First-principles data

We ran r2SCAN+rVV10 on tetragonal zirconium aluminum germanide (ZrAl2Ge) (I4/mmm) and found that its spin polarization P of the electric current (P < 0 for minority spin) is 0.00 %, its root-mean-square Fermi speed ⟨v_F²⟩^(1/2) is 5.86 10⁵ m/s, its lowest Drude plasma frequency in any crystal direction is 4.17 eV, its resistivity–MFP product is 14.7 10⁻¹⁶ Ω m², its minimum ρλ over the transport axes is 12.1 10⁻¹⁶ Ω m² and its resistivity scaling figure of merit ρ0 × λ (worst axis) is 16.5 10⁻¹⁶ Ω m².

As measured, AgBiP2Se6 (R-3) has a band gap of 1.4 eV (powder, 295 K, diffuse reflectance). When rhombohedral AgBiP2Se6 (R-3) is calculated with HSE06 with spin-orbit coupling, the theoretical Eg is 1.59 eV.

We ran r2SCAN+rVV10 on the (0 4 1) face of orthorhombic cesium holmium cadmium telluride (CsHoCdTe3) (Cmcm) and found that its E_surf is 0.41 J/m^2.

We ran HSE06 hybrid DFT on Sc2In4O9 (P-3c1) and found that its theoretical Eg (direct) is 4.11 eV, its mass per unit volume is 6.22 g/cm³ and its formation energy ΔEcp relative to the most competing phases is 36 meV atom⁻¹.

We ran r2SCAN meta-GGA on the (3 1 0) face of orthorhombic perovskite BiInO3 (Pna2_1) and found that its E_surf is 0.85 J/m^2.

When MgZn3S4 (P-43m) is calculated with strained cells' levels (r2SCAN, without spin-orbit coupling), the deformation potential constant E1 for electrons is 5.6 eV.

When rhombohedral palladium sulfide (Pd3S4) (R-3m) is calculated with r2SCAN meta-GGA, the ρ(300 K) for 8 nm × 8 nm wire (r2SCAN, SOC-corrected where applicable) is 40.8 uOhm cm, the Drude relaxation time at 300 K is 9.9 fs, the Ziman resistivity ρe-ph at T = 77 K (r²SCAN plus SOC correction, if any) is 5.78 uOhm cm, the ħω_p (r²SCAN) is 3.77 eV, the temperature coefficient of the phonon-limited resistivity at 300 K (r2SCAN, with any spin-orbit correction) is 0.365 % per K and the resistivity along the most resistive direction divided by that along the least resistive (r²SCAN, any spin-orbit correction included) is 3.57.

When Pd5Al6 (Immm) is calculated with r2SCAN meta-GGA, the average volume per atom is 14.9 Å³/atom.